formula & symmetry & system & measured & functional & remark & result \\
\hline
LiCoSe2 & No. 166 & - & - & PET-OMAD-S (machine-learned potential) & - & single-crystal elastic constant C44 20.55 GPa; ν_VRH 0.272; polycrystalline longitudinal sound velocity 4.190 km s⁻¹; transverse sound velocity vt of the polycrystalline aggregate 2.345 km s⁻¹; Debye temperature from elastic wave velocities 307.3 K \\
NiCu2Al & No. 216 & - & - & DFT-PBEsol & - & single-crystal elastic constant C44 125.5 GPa; ν_VRH 0.388 \\
RuTi & Pm-3m & on the lattice of RuAl & - & DFT-PBEsol & - & single-crystal elastic constant C44 114.7 GPa; direction-averaged Drude plasma frequency 5.504 eV; bulk resistivity × MFP, directional mean 12.68 10⁻¹⁶ Ω m²; ν_VRH 0.305; polycrystalline longitudinal sound velocity 7.274 km s⁻¹; transverse sound velocity vt of the polycrystalline aggregate 3.850 km s⁻¹ \\
WGeC2 & No. 160 & - & - & MACE-MPA-0 (machine-learned potential) & - & single-crystal elastic constant C44 61.04 GPa; ν_VRH 0.336; polycrystalline longitudinal sound velocity 5.439 km s⁻¹; transverse sound velocity vt of the polycrystalline aggregate 2.702 km s⁻¹; Debye temperature from elastic wave velocities 389.7 K \\
SrHgO2 & No. 166 & - & - & PET-OMAD-S (machine-learned potential) & - & single-crystal elastic constant C44 6.27 GPa; ν_VRH 0.380 \\
lithium arsenide & No. 225 & - & - & DFT-PBEsol & - & single-crystal elastic constant C44 59.76 GPa; ν_VRH 0.168; polycrystalline longitudinal sound velocity 5.528 km s⁻¹; transverse sound velocity vt of the polycrystalline aggregate 3.493 km s⁻¹; Debye temperature from elastic wave velocities 474.4 K \\
Ti2VC3 & No. 139 & - & - & PET-OMAD-S (machine-learned potential) & - & single-crystal elastic constant C44 130.7 GPa; ν_VRH 0.237; polycrystalline longitudinal sound velocity 9.357 km s⁻¹; transverse sound velocity vt of the polycrystalline aggregate 5.494 km s⁻¹; Debye temperature from elastic wave velocities 856.5 K \\
SrTl & No. 221 & - & - & DFT-PBEsol & - & single-crystal elastic constant C44 26.45 GPa; ν_VRH 0.253; polycrystalline longitudinal sound velocity 2.678 km s⁻¹; transverse sound velocity vt of the polycrystalline aggregate 1.539 km s⁻¹; Debye temperature from elastic wave velocities 159.3 K \\
rutile-type osmium dioxide & - & at 2.5 GPa & - & PET-OMAD-S (machine-learned potential) & - & single-crystal elastic constant C44 89.39 GPa; ν_VRH 0.377 \\
VZr2N3 & No. 139 & - & - & MACE-MPA-0 (machine-learned potential) & not the ground state & single-crystal elastic constant C44 88.37 GPa; ν_VRH 0.299; polycrystalline longitudinal sound velocity 7.576 km s⁻¹; transverse sound velocity vt of the polycrystalline aggregate 4.057 km s⁻¹; Debye temperature from elastic wave velocities 599.8 K \\
rock salt yttrium monosulfide & - & at 1.5 GPa & YS (Fm-3m): longitudinal speed of sound 5.79 km/s (from the elastic constants, on a single crystal); YS (Fm-3m) at ambient pressure: C44 30 GPa, transverse speed of sound 3.181 km/s (single crystal, isotropic average of ultrasonic single-crystal elastic constants), Debye temperature 370 K (from elastic constants, calculated from measured sound velocities, sound velocity); YS (NaCl type, Fm-3m) at ambient pressure: Poisson's ratio 0.284 (polycrystal) & DFT (LDA) & - & single-crystal elastic constant C44 26.63 GPa; ν_VRH 0.299; polycrystalline longitudinal sound velocity 6.100 km s⁻¹; transverse sound velocity vt of the polycrystalline aggregate 3.266 km s⁻¹; Debye temperature from elastic wave velocities 402.7 K \\
cubic boron nitride & - & - & C44 480 GPa, Poisson's ratio 0.12 (single crystal, dense-aggregate value from single-crystal elastic constants), Knoop hardness 4700 kgf/mm² (cubic, 298 K), longitudinal speed of sound 16420 m/s (zincblende, orientational average, from measured elastic moduli), transverse speed of sound 11200 m/s (zinc blende, orientational average, inelastic X-ray scattering), Debye temperature 1700 K (zincblende) & DFT-PBEsol & - & single-crystal elastic constant C44 456.2 GPa; ν_VRH 0.123; theoretical Vickers hardness (Hv, empirical model) 58.62 GPa; polycrystalline longitudinal sound velocity 16.04 km s⁻¹; transverse sound velocity vt of the polycrystalline aggregate 10.52 km s⁻¹; Debye temperature from elastic wave velocities 1901 K \\
CsCl-type LiHg & Pm-3m & - & - & DFT-PBEsol & - & single-crystal elastic constant C44 32.52 GPa; ν_VRH 0.278; polycrystalline longitudinal sound velocity 2.612 km s⁻¹; transverse sound velocity vt of the polycrystalline aggregate 1.448 km s⁻¹; Debye temperature from elastic wave velocities 185.7 K \\
W3Ni & Pm-3m & - & - & DFT-PBEsol & - & single-crystal elastic constant C44 163.6 GPa; ν_VRH 0.359; polycrystalline longitudinal sound velocity 4.866 km s⁻¹; transverse sound velocity vt of the polycrystalline aggregate 2.279 km s⁻¹; Debye temperature from elastic wave velocities 314.1 K \\
Ni4GeSi3 & R3 & - & - & PET-OMAD-S (machine-learned potential) & - & single-crystal elastic constant C44 25.73 GPa; ν_VRH 0.402; polycrystalline longitudinal sound velocity 5.536 km s⁻¹; transverse sound velocity vt of the polycrystalline aggregate 2.240 km s⁻¹; Debye temperature from elastic wave velocities 334.1 K \\
MgCdS2 & No. 156 & - & - & PET-OMAD-S (machine-learned potential) & - & single-crystal elastic constant C44 15.03 GPa; ν_VRH 0.371; polycrystalline longitudinal sound velocity 4.738 km s⁻¹; transverse sound velocity vt of the polycrystalline aggregate 2.145 km s⁻¹; Debye temperature from elastic wave velocities 250.9 K \\
full-Heusler LiIrGa2 & - & at 3 GPa & - & DFT-PBEsol & - & single-crystal elastic constant C44 94.74 GPa; ν_VRH 0.366 \\
TiAgGa2 & No. 123 & - & - & PET-OMAD-S (machine-learned potential) & - & single-crystal elastic constant C44 52.72 GPa; ν_VRH 0.325; polycrystalline longitudinal sound velocity 4.550 km s⁻¹; transverse sound velocity vt of the polycrystalline aggregate 2.317 km s⁻¹; Debye temperature from elastic wave velocities 309.6 K \\
BaGe2 & P-3m1 & - & - & PET-OMAD-S (machine-learned potential) & - & single-crystal elastic constant C44 41.74 GPa; ν_VRH 0.243; polycrystalline longitudinal sound velocity 3.782 km s⁻¹; transverse sound velocity vt of the polycrystalline aggregate 2.204 km s⁻¹; Debye temperature from elastic wave velocities 242.8 K \\
CsCl-type MgHg & - & - & - & DFT-PBEsol & - & single-crystal elastic constant C44 25.16 GPa; ν_VRH 0.382; polycrystalline longitudinal sound velocity 2.862 km s⁻¹; transverse sound velocity vt of the polycrystalline aggregate 1.250 km s⁻¹; Debye temperature from elastic wave velocities 154.0 K \\
Mo3Ni & No. 221 & - & - & DFT-PBE & - & single-crystal elastic constant C44 133.9 GPa; ν_VRH 0.354; polycrystalline longitudinal sound velocity 5.910 km s⁻¹; transverse sound velocity vt of the polycrystalline aggregate 2.812 km s⁻¹; Debye temperature from elastic wave velocities 386.2 K \\
zirconium & No. 225 & - & Zr (P63/mmc): Poisson's ratio 0.34 (polycrystal, crystal bar), longitudinal speed of sound 4.65 km/s (polycrystal, 293 K), transverse speed of sound 2.25 km/s (polycrystal, 293 K) & DFT-PBEsol & - & single-crystal elastic constant C44 46.89 GPa; direction-averaged Drude plasma frequency 6.889 eV; bulk resistivity × MFP, directional mean 5.679 10⁻¹⁶ Ω m²; ν_VRH 0.348; polycrystalline longitudinal sound velocity 4.517 km s⁻¹; transverse sound velocity vt of the polycrystalline aggregate 2.181 km s⁻¹ \\
In3STe2 & P-3m1 & - & - & PET-OMAD-S (machine-learned potential) & - & single-crystal elastic constant C44 20.44 GPa; ν_VRH 0.347; polycrystalline longitudinal sound velocity 3.335 km s⁻¹; transverse sound velocity vt of the polycrystalline aggregate 1.614 km s⁻¹; Debye temperature from elastic wave velocities 180.9 K \\
MgPdBi & No. 216 & - & - & DFT-PBEsol & - & single-crystal elastic constant C44 28.58 GPa; ν_VRH 0.344; polycrystalline longitudinal sound velocity 3.718 km s⁻¹; transverse sound velocity vt of the polycrystalline aggregate 1.812 km s⁻¹; Debye temperature from elastic wave velocities 215.8 K \\
AgCuAl2 & No. 123 & - & - & PET-OMat-S (machine-learned potential) & - & single-crystal elastic constant C44 12.44 GPa; ν_VRH 0.399; polycrystalline longitudinal sound velocity 4.394 km s⁻¹; transverse sound velocity vt of the polycrystalline aggregate 1.805 km s⁻¹; Debye temperature from elastic wave velocities 245.8 K \\
Na3As-type lithium phosphide & - & - & - & PET-OMAD-S (machine-learned potential) & - & single-crystal elastic constant C44 23.70 GPa; ν_VRH 0.166; polycrystalline longitudinal sound velocity 7.542 km s⁻¹; transverse sound velocity vt of the polycrystalline aggregate 4.772 km s⁻¹; Debye temperature from elastic wave velocities 643.5 K \\
rock salt scandium antimonide & No. 225 & - & - & DFT-PBE & - & single-crystal elastic constant C44 23.88 GPa; ν_VRH 0.270; polycrystalline longitudinal sound velocity 4.590 km s⁻¹; transverse sound velocity vt of the polycrystalline aggregate 2.575 km s⁻¹; Debye temperature from elastic wave velocities 290.2 K \\
Cu3Au-type HfRh3 & - & - & Debye temperature 400 K (calorimetric, annealed 3 h at 1700 C) & DFT-PBEsol & - & single-crystal elastic constant C44 170.5 GPa; ν_VRH 0.283; polycrystalline longitudinal sound velocity 5.513 km s⁻¹; transverse sound velocity vt of the polycrystalline aggregate 3.033 km s⁻¹; Debye temperature from elastic wave velocities 410.4 K \\
O3-lithium cobalt oxide & - & - & Poisson's ratio 0.24 (pulse-echo ultrasound), longitudinal speed of sound 6.961 km/s (polycrystal, 95% dense, ultrasonic pulse-echo), transverse speed of sound 4.088 km/s (polycrystal, 95% dense, ultrasonic pulse-echo) & PET-OMAD-S (machine-learned potential) & - & single-crystal elastic constant C44 50.83 GPa; ν_VRH 0.259; polycrystalline longitudinal sound velocity 7.303 km s⁻¹; transverse sound velocity vt of the polycrystalline aggregate 4.166 km s⁻¹; Debye temperature from elastic wave velocities 692.4 K \\
potassium & No. 225 & - & K (Im-3m): plasma energy 3.9 eV; K (bcc, Im-3m): Poisson's ratio 0.35 (298 K, annealed) & DFT-PBEsol & - & single-crystal elastic constant C44 2.75 GPa; direction-averaged Drude plasma frequency 4.223 eV; bulk resistivity × MFP, directional mean 21.84 10⁻¹⁶ Ω m²; ν_VRH 0.343 \\
rock salt sodium bromide & - & - & C44 9.7 GPa (rock-salt, single crystal, 293 K), Poisson's ratio 0.26 (cubic, 293 K, polycrystal average from single-crystal data), longitudinal speed of sound 3.357 km/s (rock salt, 298 K, Hill average of single-crystal elastic constants, ultrasonic pulse), transverse speed of sound 1.912 km/s (rock salt, 300 K, Hill average of single-crystal elastic constants, ultrasonic pulse), Debye temperature 225 K (measured at about half the Debye temperature) & DFT-PBEsol & - & single-crystal elastic constant C44 9.19 GPa; ν_VRH 0.264; polycrystalline longitudinal sound velocity 3.414 km s⁻¹; transverse sound velocity vt of the polycrystalline aggregate 1.932 km s⁻¹; Debye temperature from elastic wave velocities 216.3 K \\
rock salt scandium monosulfide & - & - & - & DFT-PBE & - & single-crystal elastic constant C44 34.38 GPa; ν_VRH 0.270; polycrystalline longitudinal sound velocity 6.949 km s⁻¹; transverse sound velocity vt of the polycrystalline aggregate 3.904 km s⁻¹; Debye temperature from elastic wave velocities 496.2 K \\